compound  symmetry  case  expt.  method  remark  result
MoRh2Zn  P4/mmm  -  -  optB86b-vdW  -  DOS within ~0.2 eV of E_F 0.594 states/eV per atom; mean Fermi speed 5.564 10⁵ m/s
Ta2TiN3  P-62c  -  -  PET-OMat-S (machine-learned potential)  -  lowest Γ-point phonon frequency excluding acoustic modes (imaginary reported as negative) 156.3 cm^-1
ordered Mg0.5Zn0.5Rh  Fm-3m  -  -  HSE06  -  volume per atom 14.0 Å³/atom
Ga2Se2S  Cm  -  -  r²SCAN+D3(BJ)-ATM  -  calculated E_g (direct) 1.424 eV
NbMoS3Se  P3m1  +1.5% uniaxial strain along [11-20], other dimensions held  -  SCAN+rVV10  -  calculated bandgap energy 0.00 eV
AgHg2GaS4  I-42m  -  -  GW (G0W0 from HSE06)  -  calculated bandgap energy 1.22 eV
ZnIn2S2Se2  C2  -  -  PBEsol  -  lowest Γ-point phonon frequency excluding acoustic modes (imaginary reported as negative) 69.81 cm^-1
SrRu2GeAs  I4mm  -  -  vdW-DF3-opt1  -  volume per atom 18.9 Å³/atom
ordered Cd0.25Zn0.75Te  P-4m2  -0.8% equibiaxial strain in (001)  -  r2SCAN  -  lowest Γ-point phonon frequency excluding acoustic modes (imaginary reported as negative) 37.39 cm^-1; mean electronic dielectric constant ε_∞ 7.795; polarization-averaged long-wavelength refractive index 2.792
palladium ditelluride  P-3m1  -2.25% [0001] uniaxial strain  -  PET-OMat-S (machine-learned potential)  -  strain energy 2.373 meV atom⁻¹; axial stress under uniaxial loading (tensile positive) -1.272 GPa
Ti3TaGe2  P-3m1  -  -  HSE06  -  C33 271.7 GPa; C44 72.43 GPa; ν_H 0.291; polycrystalline longitudinal sound velocity 5.630 km s⁻¹; transverse elastic wave velocity in the polycrystal 3.058 km s⁻¹; θ_D from elastic constants 405.7 K
LaAgInGa2  C2  -  -  OFR2  -  calculated bandgap energy 0.00 eV
NiZnGa  Imma  -  -  PET-OMat-S (machine-learned potential)  -  lowest Γ-point phonon frequency excluding acoustic modes (imaginary reported as negative) 98.70 cm^-1
Cs2YLuS4  P-3m1  -  -  r²SCAN+D3(BJ)-ATM  -  ΔH_f -2.21 eV per atom
SrGe2P2  C2/m  -  -  r2SCAN  -  calculated bandgap energy 0.00 eV
In3B2As5  Imm2  -  -  r²SCAN+rVV10  -  ΔH_f -0.04 eV per atom
Mn2GaC  C2/m  -  -  r2SCAN  -  lowest Γ-point phonon frequency excluding acoustic modes (imaginary reported as negative) 119.6 cm^-1
Hf2TaSe2Te4  P3m1  -  -  rVV10  -  ΔH_f -0.74 eV per atom
CdSbO2F  P21/m  -  -  r²SCAN+D3(BJ)  -  volume per atom 15.3 Å³/atom
zinc-blende GaN  F-43m  -  GaN (P63mc): formation enthalpy -130 kJ/mol (a quantity whose measured values have been debated)  HSE06  doubtful: it includes the strain energy of another functional's geometry  ΔH_f -0.59 eV per atom
Sc5FeS6  P-31m  -  -  PBEsol+SOC  not the ground state  calculated bandgap energy 0.00 eV
K2PbSnSb2  P3m1  in the K2PbSnAs2 lattice  -  r2SCAN  -  calculated E_g (direct) 1.084 eV
Cu2CdSiSTe2Se  Cm  strained +2.4% in shear between [100] and [010]  -  r2SCAN  -  strain energy 0.693 meV atom⁻¹; tangential stress 0.383 GPa
A15 elemental iron  -  -  -  PBEsol+DMFT  -  maximum dynamically screened moment of a d shell in the paramagnetic state 1.855 μB; largest instantaneous d-shell moment m_inst 2.409 μB; mass enhancement factor 4.633
TiNbGe2As2  P4mm  -  -  LDA  -  DOS within ~0.4 eV of E_F 0.301 states/eV per atom
rhombohedral Sb  R-3m  +3% biaxial strain in the (10-10) plane, other dimensions held  unstrained Sb (amorphous): band gap 0.1 eV  PBEsol  -  calculated bandgap energy 0.00 eV
TiMoS3Se  Cm  -  -  r2SCAN  doubtful: it includes the strain energy of another functional's geometry  ΔH_f -1.02 eV per atom
ordered GaP0.4As0.6  Imm2  -  -  GFN1-xTB (tight binding)  -  lowest Γ-point phonon frequency excluding acoustic modes (imaginary reported as negative) 57.02 cm^-1
γ′-tetracobalt nitride  -  -  -  vdW-DF-cx  -  volume per atom 10.1 Å³/atom
LaAuSO2  P21  -  -  PBEsol  -  volume per atom 19.9 Å³/atom
YRhAuCu  Pmmm  -  -  r²SCAN+SOC  -  ΔH_f -0.57 eV per atom
Al2PAs  R3m  +1.5% biaxial strain in the (0001) plane  -  RS-DDH  -  calculated E_g (direct) 2.705 eV